Computed values

1. CaCo<sub>2</sub>O<sub>4</sub> (Pnma, orthorhombic), +1% strain applied along the [100] axis: GGA-PBEsol conduction-band effective mass 1.50 mₑ
2. ordered Mg<sub>0.25</sub>Cd<sub>0.25</sub>Zn<sub>0.5</sub>O (Pm, monoclinic): GGA-PBE conduction-band effective mass 0.17 mₑ
3. MnFeCo<sub>6</sub> (P4/mmm, tetragonal), pressure: 3 GPa: MEAM (force field) atomic volume 11.1 Å³/atom
4. ZrSi<sub>2</sub> (Fddd, orthorhombic): GGA-PBEsol atomic volume 16.2 Å³/atom; vs experiment: ZrSi2 (Cmcm): volume = 16.71 Å³/atom (diffraction)
5. wurtzite ZnS, from an initial WZ structure: PET-OMAD-S (machine-learned potential) ΔE relative to P63mc (form 1) 1.99 meV per atom
6. Zn<sub>2</sub>HgSeTe<sub>2</sub> (I-4m2, tetragonal): PET-OMAD-S (machine-learned potential) frequency of the lowest Γ-point optical mode (negative values denote imaginary frequencies) 29.53 cm-1
7. anatase HfO<sub>2</sub>: GGA-PBE frequency of the lowest Γ-point optical mode (negative values denote imaginary frequencies) 114.5 cm-1, average high-frequency dielectric constant 4.080, directionally averaged long-wavelength refractive index 2.020, linear birefringence (e-ray index minus o-ray index) -0.022; vs experiment: HfO2 (phase not stated): electronic permittivity = 4 (refractive index squared), refractive index = 1.95 (infrared)
8. ordered Cd<sub>0.5</sub>Mg<sub>0.5</sub>Te (P3m1, trigonal), -0.8% biaxial strain parallel to (0001): PBE+D3(BJ) conduction-band effective mass 0.12 mₑ
9. Ga2AlAs3 (P3m1), +1.2% biaxial strain in the (0001) plane: GFN1-xTB (tight binding) atomic volume 23.6 Å³/atom
10. rutile WO2 (P42/mnm), -1.2% biaxial strain in the (001) plane: DFT-LDA (remark: doubtful) DOS near E<sub>F</sub> (about ±0.2 eV) 0.260 states/eV per atom
11. GeSi3O8 (P3m1): GGA-PBEsol atomic volume 18.0 Å³/atom
12. ordered PbGeSe<sub>1.5</sub>Te<sub>1.5</sub> (Cm, monoclinic), +3% strain applied along the [010] axis: DFT-LDA distance from tellurium to the furthest atom in its first coordination sphere 3.235 Å, avg. transverse strain ε<sub>T</sub> -1.288 %
13. rock-salt MgS (Fm-3m), +1.8% shear strain between [001] and [110]: GGA-PBE average high-frequency dielectric constant 5.416, directionally averaged long-wavelength refractive index 2.327; vs experiment: unstrained MgS (Fm-3m): refractive index = 2.268 (at 589 nm, 298 K); unstrained MgS (rock-salt, Fm-3m): electronic permittivity = 5.11
14. trigonal Mg<sub>3</sub>Sb<sub>2</sub>, -1% biaxial strain parallel to (11-20): r2SCAN meta-GGA (remark: without LO-TO splitting) ω<sub>max</sub>(Γ) 254 cm-1
15. wurtzite CdTe (P63mc), +0.5% uniaxial strain along [1-100]: GGA-PBEsol computed E<sub>g</sub>^dir 0.700 eV; vs experiment: CdTe (P63mc): band gap = 1.47 eV (film, UV-Vis absorption)
16. Cu3Mn4YO12 (Im-3): PBE+U lattice parameter a 7.417 Å; vs experiment: a = 7.254 Å (diffraction)
17. Ag2FeNiO4 (C2/c): r2SCAN meta-GGA max. atomic spin moment m<sub>s</sub> 4.020 Bohr magnetons
18. wurtzite BN, -1.5% strain applied along the [0001] axis: DFT-LDA avg. transverse strain ε<sub>T</sub> 0.092 %
19. tetragonal WO<sub>3</sub> (P4/ncc, tetragonal): PET-MAD-S 1.6 (machine-learned potential) relative energy E<sub>rel</sub> (reference: Pbcm structure) 4.02 meV per atom
20. SrSnMoO6 (P312): GGA-PBE (remark: doubtful) hole effective mass m<sub>h</sub>* harmonically averaged over directions 7.745 mₑ
21. Sr<sub>2</sub>CdGaBi<sub>4</sub> (I-4m2, tetragonal): GGA-PBE atomic volume 31.2 Å³/atom
22. YNi<sub>2</sub>Si<sub>2</sub> (I4/mmm, tetragonal): PET-OMat-S (machine-learned potential) atomic volume 14.9 Å³/atom; vs experiment: volume = 14.97 Å³/atom (diffraction)
23. Co<sub>3</sub>Pt<sub>3</sub>Cu<sub>2</sub> (R3m, rhombohedral): EAM (force field) c<sub>44</sub> 49.06 GPa
24. orthorhombic tridymite (SiO<sub>2</sub>) (C222<sub>1</sub>, orthorhombic), +1.5% strain applied along the [010] axis: HSE06@PBE computed E<sub>g</sub>^dir 7.388 eV; vs experiment: unstrained SiO2 (P42/mnm): optical gap = 8.75 eV (single crystal, 290 K, optical absorption threshold)
25. H2Sb2HfO6 (P-3m1): GGA-PBE conduction-band effective mass 0.53 mₑ
26. Ru2CoAl3 (Pmmm): GGA-PBE lattice parameter a 2.982 Å, length of lattice vector b 4.176 Å, lattice parameter c 12.52 Å, density ρ 7.288 g/cc, mean nearest-neighbor separation 2.543 Å
27. CaCu2O2 (I41/amd), +0.75% shear strain between [110] and [001]: GGA-PBE (remark: doubtful: the cell may not be fully relaxed) E(ε) − E(0) 0.033 meV per atom, τ 0.148 GPa
28. Cd<sub>3</sub>STe<sub>2</sub> (I-4m2, tetragonal), -1% biaxial strain parallel to (100): HSE06 hybrid DFT computed E<sub>g</sub>^dir 1.340 eV
29. LuAg<sub>2</sub>GaO<sub>4</sub> (P1, triclinic): GGA-PBE atomic volume 14.1 Å³/atom
30. Ta<sub>6</sub>Cr<sub>7</sub> (R-3m, rhombohedral), in the W<sub>6</sub>Cr<sub>7</sub> lattice: GGA-PBEsol computed energy gap 0.00 eV
31. ThZr2O6 (C2/m), on the lattice of ThTi2O6: GGA-PBEsol (remark: without LO-TO splitting) ω<sub>max</sub>(Γ) 799 cm-1
32. SrAl<sub>2</sub>Si<sub>2</sub> (P-3m1, trigonal): PBE+D3(BJ) DOS near E<sub>F</sub> (about ±0.2 eV) 0.107 states/eV per atom